## rhombohedral Ni₆In₅Sn (R32), sheared by +0.75% between the [0001] and [11̄00] axes
r2SCAN meta-GGA results
remark: without LO-TO splitting
highest optical phonon frequency at Γ: 227 1/cm

## cubic TiNiCuAl (F4̄3m), pressure: 12 GPa
HSE06 hybrid DFT results
remark: without LO-TO splitting
highest optical phonon frequency at Γ: 346 1/cm

## cubic NaCeOsH₆ (F4̄3m), pressure: 8 GPa
PET-OMat-S (machine-learned potential) results
remark: without LO-TO splitting
highest optical phonon frequency at Γ: 1878 1/cm

## cubic beryllium telluride (F4̄3m), uniaxial [001] strain of -1%
r2SCAN meta-GGA results
remark: without LO-TO splitting
highest optical phonon frequency at Γ: 459 1/cm
observed: BeTe (F-43m): highest zone-centre phonon = 461 cm⁻¹ (film, Raman scattering)

## 2H-tungsten diselenide, sheared by +4.5% between the [11̄00] and [112̄0] axes
rVV10 results
remark: without LO-TO splitting
highest optical phonon frequency at Γ: 290 1/cm
observed: unstrained WSe2 (P63/mmc): highest zone-centre phonon = 310 cm⁻¹ (resonant Raman scattering)

## monoclinic LiVF₆ (C2/m)
GGA-PBEsol results
remark: without LO-TO splitting
highest optical phonon frequency at Γ: 674 1/cm

## geversite (platinum diantimonide), under biaxial strain of -2.25% in the (001) plane
r2SCAN meta-GGA results
remark: without LO-TO splitting
highest optical phonon frequency at Γ: 210 1/cm
observed: unstrained PtSb2 (Pa-3): highest zone-centre phonon = 202 cm⁻¹ (single crystal, 295 K, far-infrared reflectivity)

## D03 Ta3W (Fm-3m)
r2SCAN meta-GGA results
remark: without LO-TO splitting
highest optical phonon frequency at Γ: 182 1/cm

## trigonal Hf₂TiPt₉ (P3̄m1), under biaxial strain of -2.25% in the (0001) plane, other dimensions fixed
r2SCAN meta-GGA results
remark: without LO-TO splitting
highest optical phonon frequency at Γ: 214 1/cm

## MgLu3O (Pm-3m), +2% biaxial strain in the (111) plane
HSE06 hybrid DFT results
remark: without LO-TO splitting
highest optical phonon frequency at Γ: 325 1/cm

## monoclinic HfTaSe₂Te₂ (P2/m)
r2SCAN+D3(BJ) results
remark: without LO-TO splitting
highest optical phonon frequency at Γ: 226 1/cm

## wurtzite gallium(III) phosphide (P6₃mc), under biaxial strain of +0.5% in the (112̄0) plane
r2SCAN meta-GGA results
remark: without LO-TO splitting
highest optical phonon frequency at Γ: 370 1/cm
observed: unstrained GaP (F-43m): highest zone-centre phonon = 366 cm⁻¹ (300 K, infrared reflectivity)